Formula, Symmetry, Case, measured, Method, Remark, Result
VRhAu, "I4mm, tetragonal", cell parameters taken from NbRhAu, -, GGA-PBEsol, -, DOS within ~0.2 eV of EF 0.891 states/eV per atom; ⟨vF⟩ 2.294 10⁵ m/s; degree of spin polarisation around EF 6.44 %; largest local magnetic moment (spin contribution) 0.341 μB
Mn3Cu2Cd3, "Immm, orthorhombic", -, -, GGA-PBEsol, -, DOS within ~0.2 eV of EF 0.760 states/eV per atom; degree of spin polarisation around EF -53.02 %; largest local magnetic moment (spin contribution) 3.556 μB
Ru3Cu2Co2, "C2/m, monoclinic", -, -, PBEsol+SOC, -, DOS within ~0.2 eV of EF 1.127 states/eV per atom; largest local magnetic moment (spin contribution) 1.243 μB; largest magnitude of the atomic orbital moment μL 0.068 μB
Pd5Ag2As, "I4/mmm, tetragonal", -, -, r2SCAN meta-GGA, -, DOS within ~0.2 eV of EF 0.456 states/eV per atom
Ni2Ge (dinickel germanide), "P-62m, hexagonal", +1% equibiaxial strain in (0001), -, r2SCAN meta-GGA, -, DOS within ~0.2 eV of EF 0.370 states/eV per atom; strain energy per atom 1.593 meV/atom; ⟨σ∥⟩ (tension positive) 2.108 GPa
FeTi2Si2, Immm, +4.5% shear strain between [001] and [010], -, GGA-PBEsol, -, DOS within ~0.2 eV of EF 0.724 states/eV per atom; strain energy per atom 11.58 meV/atom; shearing stress (τ) 6.076 GPa
BaRh3Cd2, "P6/mmm, hexagonal", -, -, HSE06 hybrid DFT, -, DOS within ~0.2 eV of EF 0.463 states/eV per atom
TaSe2, R3m, at 6 GPa, -, BEEF-vdW, -, DOS within ~0.2 eV of EF 0.788 states/eV per atom; ⟨vF⟩ 2.790 10⁵ m/s; modulus of rigidity (Hill average) 41.20 GPa; Hill Young's modulus EH 105.0 GPa; C11 184.8 GPa; C12 64.71 GPa
FePdS2, "P-6m2, hexagonal", -, -, HSE06 hybrid DFT, -, DOS within ~0.2 eV of EF 0.284 states/eV per atom; degree of spin polarisation around EF 52.37 %; largest local magnetic moment (spin contribution) 2.748 μB
CeNiCd, "P-62m, hexagonal", -, -, GGA-PBEsol, -, DOS within ~0.2 eV of EF 1.744 states/eV per atom
Fe5Pt4Ni, Pmmm, +3.6% biaxial strain in the (001) plane, -, HSE06 hybrid DFT, -, DOS within ~0.2 eV of EF 0.395 states/eV per atom; degree of spin polarisation around EF -49.49 %; largest local magnetic moment (spin contribution) 3.522 μB
AuPbBi, P3m1, -, -, DFT-LDA, -, DOS within ~0.2 eV of EF 0.441 states/eV per atom; ⟨vF⟩ 8.646 10⁵ m/s
L12 FePt3, Pm-3m, at 10 GPa, "FePt3 (Pm-3m) at ambient pressure: ordered moment = 3.3 μB (for Fe, neutron diffraction)", r2SCAN meta-GGA, not the ground state, DOS within ~0.2 eV of EF 0.750 states/eV per atom; ⟨vF⟩ 4.290 10⁵ m/s; degree of spin polarisation around EF -26.85 %; largest local magnetic moment (spin contribution) 3.466 μB
Ti4W5, "I4/mmm, tetragonal", uniaxially strained by +1.2% along [100], -, GGA-PBEsol, -, DOS within ~0.2 eV of EF 1.250 states/eV per atom; strain energy per atom 1.294 meV/atom; applied uniaxial stress (σ > 0 for tension) 2.262 GPa
Ba2PdO2F2, I4/mmm, -, -, r2SCAN meta-GGA, -, DOS within ~0.2 eV of EF 0.479 states/eV per atom
Zr3TaIn2C2, "P3m1, trigonal", -, -, AM05, -, DOS within ~0.2 eV of EF 0.355 states/eV per atom
delta′-dititanium nitride, "I4_1/amd, tetragonal", -, -, OFR2, -, DOS within ~0.2 eV of EF 0.434 states/eV per atom
Co2Mn, "I4/mcm, tetragonal", -, -, HSE06 hybrid DFT, -, DOS within ~0.2 eV of EF 0.354 states/eV per atom; degree of spin polarisation around EF 7.94 %; largest local magnetic moment (spin contribution) 1.988 μB
Ta2PdSb3, "P-4m2, tetragonal", cell parameters taken from Hf2PdSb3, -, HSE12s, -, DOS within ~0.2 eV of EF 0.542 states/eV per atom
SiTe2 (silicon ditelluride), "P6_3/mmc, hexagonal", -, -, BEEF-vdW, doubtful, DOS within ~0.2 eV of EF 0.617 states/eV per atom
Ta6WPd, "I4/mmm, tetragonal", -, -, mBEEF, -, DOS within ~0.2 eV of EF 0.577 states/eV per atom
RuCu2Al4, "Cmmm, orthorhombic", -, -, HSEsol, -, DOS within ~0.2 eV of EF 0.216 states/eV per atom; Poisson's ratio νH in the Hill approximation 0.237; polycrystalline longitudinal elastic wave velocity vl 6.892 km/s; S-wave velocity of the polycrystalline material 4.046 km/s; Debye characteristic temperature from elastic data 552.9 K
Pt3IrGe4, "C2/m, monoclinic", -, -, HSE06 hybrid DFT, -, DOS within ~0.2 eV of EF 0.260 states/eV per atom
Lu3PtAu2, "P4/mmm, tetragonal", -, -, DFT-LDA, -, DOS within ~0.2 eV of EF 0.529 states/eV per atom
K2ZrTaN6, "Fm-3m, cubic", -, -, r2SCAN meta-GGA, -, DOS within ~0.2 eV of EF 1.190 states/eV per atom; C11 301.9 GPa; C12 44.72 GPa; C44 -14.47 GPa
Pt8Al, "I4/mmm, tetragonal", uniaxially strained by -1% along [001], -, r2SCAN meta-GGA, -, DOS within ~0.2 eV of EF 0.863 states/eV per atom; strain energy per atom 0.586 meV/atom; applied uniaxial stress (σ > 0 for tension) -1.337 GPa
Li3Ag2Cu, "Amm2, orthorhombic", -, -, GGA-PBEsol, -, DOS within ~0.2 eV of EF 0.316 states/eV per atom
Pr2O2Te (praseodymium oxytelluride), "P-3m1, trigonal", -, -, MS-B86bl, -, DOS within ~0.2 eV of EF 1.912 states/eV per atom; degree of spin polarisation around EF 96.79 %; largest local magnetic moment (spin contribution) 1.921 μB
Nb3W5, "Im-3m, cubic", -, -, r2SCAN+D3(BJ)-ATM, -, DOS within ~0.2 eV of EF 0.450 states/eV per atom
AgRuNi2C, "P4/mmm, tetragonal", cell parameters taken from MgRuNi2C, -, AM05, -, DOS within ~0.2 eV of EF 1.092 states/eV per atom; largest local magnetic moment (spin contribution) 0.000 μB
Mn2NiMoO6, R3, -, -, r2SCAN-L, doubtful, DOS within ~0.2 eV of EF 0.501 states/eV per atom; degree of spin polarisation around EF -68.24 %; largest local magnetic moment (spin contribution) 4.164 μB
Pb6SiGeO2, P4/mmm, on the lattice of Ca6SiGeO2, -, GGA-PBEsol, -, DOS within ~0.2 eV of EF 0.177 states/eV per atom